At the r²SCAN level, the (130) surface plane of HMnNiO3 in #36 shows an ionization energy of 5.68 eV. According to r²SCAN, the (111) surface plane of cuprite (cuprous oxide) has an ionization energy of 4.96 eV. In experiments on the (111) surface of Cu2O (Pn-3m), the ionisation energy is 5.78 eV ((111) face, 90 K, 6 eV laser photoemission). At the r²SCAN level, the (100) surface plane of rock-salt yttrium nitride in #225 shows an ionization energy of 3.33 eV. According to r²SCAN, the (010) surface of BeAl2SiN4 in Pc has an ionization energy of 5.75 eV. At the r²SCAN level, the (100) surface plane of O7Ti2Zn3 in #36 shows an ionization energy of 6.47 eV. At the r²SCAN level, the (010) surface plane of CuKS3Zr in #63 shows an ionization energy of 2.13 eV. At the r²SCAN level, the (10-14) surface plane of Li2O11Ta4 in #167 shows an ionization energy of 5.92 eV. According to r²SCAN, the (100) surface plane of spinel zinc cobaltite (NM calculation) has an ionization energy of 4.62 eV. At the r²SCAN level, the (110) surface plane of chalcopyrite copper indium telluride shows an ionization energy of 4.83 eV. At the r²SCAN level, the (10-10) surface plane of AuS2Y in #194 shows an ionization energy of 5.97 eV. At the r²SCAN level, the (100) surface of tetragonal zircon BiVO4 in I41/amd shows an ionization energy of 7.67 eV. According to r²SCAN, the (10-1) surface plane of CaF6Mg2 in #12 has an ionization energy of 8.66 eV.